First-principles data

rhombohedral F<sub>6</sub>KTa in R-3m, no. 166 by SevenNet-l3i5 (machine-learned potential) => volume 17.1 Å³/atom
Ga4N3As in P3m1, -1.5% uniaxial strain along [1-100] by DFT-r2SCAN => volume 13.7 Å³/atom
orthorhombic GaLiSSe in I2<sub>1</sub>2<sub>1</sub>2<sub>1</sub>, no. 24, +1.5% equibiaxial strain in (001) by DFT-PBEsol => volume 21.5 Å³/atom
tetragonal AlNi<sub>4</sub>Zn<sub>3</sub> in I4/mmm, no. 139, under 7.5 GPa by DFT-PBEsol => volume 11.1 Å³/atom
chalcopyrite CuGaS<sub>2</sub> in I-42d, no. 122 by rev-vdW-DF2 => volume 19.1 Å³/atom; vs experiment: volume 18.72 Å³/atom (diffraction)
hexagonal HLuS in P6<sub>3</sub>/mmc, no. 194 by PET-OMat-S (machine-learned potential) => volume 14.1 Å³/atom
tetragonal Cu<sub>2</sub>HfMg in P4/mmm, no. 123 by DFT-r2SCAN => volume 16.2 Å³/atom
IrCoAl2 in Fm-3m by DFT (LDA) => volume 12.2 Å³/atom
tetragonal MgNa<sub>2</sub>Se<sub>4</sub>Si in I-42m, no. 121 by LDA+SOC => volume 21.6 Å³/atom
tetragonal S<sub>2</sub>Ti in P4<sub>2</sub>/mnm, no. 136, under 2 GPa by PET-MAD-S 1.6 (machine-learned potential) => volume 19.0 Å³/atom; vs experiment: S2Ti (C2/m) at ambient pressure: volume 39.12 Å³/atom (diffraction)
tetragonal Cu<sub>2</sub>RuW in I-4m2, no. 119 by DFT-PBEsol => volume 12.9 Å³/atom
N2SeS2O2 in C2/c, at 1 GPa by rVV10 => volume 16.6 Å³/atom